Computed values

## B2SeS (P2/m, No. 10)
HSE06 hybrid DFT results
energy of formation: -0.3 eV per atom

## Cs2Zr11Al3Sb2 (I4/mmm, No. 139)
r2SCAN meta-GGA results
energy of formation: -0.4 eV per atom

## AgCr2F7 (Imma, No. 74)
r2SCAN meta-GGA results
energy of formation: -2.7 eV per atom

## skutterudite Co2Ge3S3
r2SCAN meta-GGA results
energy of formation: -0.4 eV per atom

## Cd3O2S (Cc, No. 9), spin polarisation off
r2SCAN meta-GGA results
energy of formation: -1.0 eV per atom

## MgNiO2 (R-3m, No. 166)
HSE06 hybrid DFT results
energy of formation: -2.1 eV per atom

## KLaHf2S6 (Pmc21, No. 26)
r2SCAN+rVV10 results
energy of formation: -2.0 eV per atom

## BaCaMgMoO6 (R3, No. 146)
r2SCAN meta-GGA results
energy of formation: -2.8 eV per atom

## Bi6VO12 (R-3, No. 148)
r2SCAN meta-GGA results
energy of formation: -1.4 eV per atom

## KHf4Nb8C8Se8 (P3m1, No. 156)
r2SCAN meta-GGA results
energy of formation: -1.0 eV per atom

## SrSnSe2 (Fd-3m, No. 227)
r2SCAN+rVV10 results
energy of formation: -1.4 eV per atom

## Ta4BeB7 (P63/mmc, No. 194)
r2SCAN meta-GGA results
energy of formation: -0.7 eV per atom

## Pb2ZnSi2O7 (Fddd, No. 70)
r2SCAN meta-GGA results
energy of formation: -2.2 eV per atom

## BaSc4Os2Sn (P4mm)
r2SCAN+rVV10 results
energy of formation: -0.5 eV per atom

## ThP2O7 (P1, No. 1)
r2SCAN meta-GGA results
energy of formation: -3.0 eV per atom

## MnRhGe (Ima2, No. 46)
r2SCAN meta-GGA results
energy of formation: -0.5 eV per atom

## LaCuO3 (R-3c)
r2SCAN meta-GGA results
energy of formation: -2.3 eV per atom

## VTc2As (Fm-3m)
r2SCAN+rVV10 results
energy of formation: -0.3 eV per atom

## NaCaCuSi (Pmmn)
r2SCAN meta-GGA results
energy of formation: -0.1 eV per atom

## WRh7 (Fm-3m)
r2SCAN meta-GGA results
energy of formation: -0.1 eV per atom

## In2Si2O7 (P21/c, No. 14)
r2SCANh results
energy of formation: -2.5 eV per atom

## Co2FeSi (Fm-3m, No. 225)
r2SCAN meta-GGA results
energy of formation: -0.4 eV per atom
measured: formation enthalpy = -154 kJ/mol, or -0.398 eV/atom (powder, 298 K, high-temperature direct synthesis calorimetry)

## ZnAl4SiAs6 (I-42d, No. 122)
HSEsol results
energy of formation: -0.5 eV per atom

## Ni4Zn3Ge (Im-3m, No. 229)
r2SCAN meta-GGA results
energy of formation: -0.2 eV per atom